Calculated properties

At the HSE12 level, rhombohedral Cu₂AuBa₂ (R3̄m) (constrained to the Ba₂RhCu₂ lattice) shows a theoretical band gap of 0.00 eV.
At the LDA level, rhombohedral BiCdSbTe (R3m) (constrained to the CdInSbTe lattice) shows a theoretical band gap of 0.00 eV.
According to vdW-DF2, orthorhombic ordered Sn₀.₂₅Si₀.₇₅ (Fmm2) has a theoretical direct band gap of 0.489 eV.
At the LDA level, cubic AlCuAuZr (F4̄3m) (constrained to the ZrNiCuAl lattice) shows a density of electronic states g(E) within roughly 0.2 eV on either side of the Fermi level of 0.330 states/eV per atom.
At the AM05 level, FePtNi (I4mm) (+0.8% biaxial strain in the (110) plane) shows a density of electronic states g(E) within roughly 0.2 eV on either side of the Fermi level of 0.820 states/eV per atom, a mean carrier speed at the Fermi energy of 3.937 10⁵ m/s, a spin polarisation near the Fermi level of -50.45 % and a maximum spin magnetic moment on a single atom of 2.872 μ_B.
According to HISS, rhombohedral NiPt (R3̄m) has a density of electronic states g(E) within roughly 0.2 eV on either side of the Fermi level of 0.254 states/eV per atom, a spin polarisation near the Fermi level of 1.82 % and a maximum spin magnetic moment on a single atom of 1.193 μ_B. In experiments on Ni0.5Pt0.5 (alloy, Fm-3m), the ordered moment is 0.28 μB (for Ni, magnetic diffuse neutron scattering).
At the SevenNet-0 (machine-learned potential) level, trigonal Ge₃Si₂C (P3m1) shows a heat of formation of 0.29 eV/atom.
At the BLYP level, tetragonal PdHf₅ (P4/mmm) shows a density of electronic states g(E) within roughly 0.2 eV on either side of the Fermi level of 1.077 states/eV per atom.